{"formula": "ScCu3Se3", "sg": "R-3", "case": "neutral Sc vacancy, 28-atom cell, from the pure elements", "xc": "PET-MAD-S 1.6+D3(BJ) (machine-learned potential)", "formation enthalpy [eV]": 4.44}
{"formula": "GeSi3C", "sg": "P1", "case": "B substituting for C (next to 3 Ge and 1 Si), 1 in 6", "xc": "r²SCAN", "density of states within about 0.4 eV of the Fermi energy [states/eV per atom]": 0.079}
{"formula": "Mg2Sn5GeO8", "sg": "Pm, monoclinic", "xc": "WC", "volume per atom [Å³ per atom]": 15.2}
{"formula": "rock-salt CaO", "sg": "Fm-3m", "case": "(110) surface, 5.1 Å film", "xc": "GGA-PBE", "E_vac − E_VBM [eV]": 3.28}
{"formula": "defect chalcopyrite cadmium indium selenide", "sg": "I-4, tetragonal", "case": "neutral In on the Cd site, 35 atoms per supercell, pure elements as reference", "xc": "vdW-DF-C09", "formation enthalpy [eV]": 0.69}
{"formula": "cubic disilver oxide", "sg": "Pn-3m, cubic", "xc": "r²SCAN", "calculated energy band gap [eV]": 0.24, "observed": "band gap = 1.2 eV (approximate value)"}
{"formula": "TiTaNb2N4", "sg": "P3m1", "case": "under +1.5% of biaxial strain in the (0001) plane", "xc": "GGA-PBEsol", "density of states within about 0.4 eV of the Fermi energy [states/eV per atom]": 0.319}
{"formula": "Ge3H", "case": "nanosheet, H → Br in the outermost H layer", "xc": "PBE+D3(BJ)", "calculated minimum direct band gap [eV]": 0.199}
{"formula": "Sn2GeSTe2", "sg": "P3m1, trigonal", "case": "(11-20) face, 8.4 Å slab", "xc": "MACE-MPA-0 (machine-learned potential)", "specific surface energy [J/m2]": 0.15}
{"formula": "β-tritin tetranitride", "case": "(0001) face, 6.9 Å slab", "xc": "GGA-PBE", "calculated energy band gap [eV]": 0.27, "observed": "bulk Sn3N4 (Fd-3m): band gap = 1.6 eV (powder, soft X-ray absorption and emission spectroscopy)"}
{"formula": "Pb4SnSe5", "sg": "R-3m, rhombohedral", "case": "As-on-Se substitution (site 2 of 3), on 1 of 20 sublattice sites", "xc": "SevenNet-0 (machine-learned potential)", "substitutional energy [eV]": 1.21}
{"formula": "RhCuAg2", "sg": "Cmmm, orthorhombic", "xc": "GGA-PBEsol", "average distance from Ag to its 12 nearest neighbors [Å]": 2.741}
{"formula": "BNbO4", "sg": "I41/amd", "xc": "GGA-PBEsol", "volume per atom [Å³ per atom]": 8.8, "observed": "volume = 8.81 Å³/atom (diffraction)"}
{"formula": "L10 NiPt", "sg": "P4/mmm, tetragonal", "xc": "GGA-PBE", "magnetic moment per atom [μB per atom]": 0.53, "observed": "Ni0.5Pt0.5 (alloy, Fm-3m): saturation moment per atom = 0.22 μB (average moment per atom)"}
{"formula": "Mg2Bi", "sg": "Amm2, orthorhombic", "xc": "GGA-PBEsol", "density of states within about 0.2 eV of the Fermi energy [states/eV per atom]": 0.396}
{"formula": "Ga3AlN4", "sg": "Cmmm, orthorhombic", "case": "C-on-N substitution (next to 1 Al and 5 Ga), with 12.5% carbon", "xc": "GGA-PBE", "lattice constant a [Å]": 6.009, "length of lattice vector b [Å]": 8.502, "length of lattice vector c [Å]": 3.001, "average bond length at the dopant site (6 nearest neighbors) [Å]": 2.118, "ΔV/V (per-atom volumes) [%]": 1.639}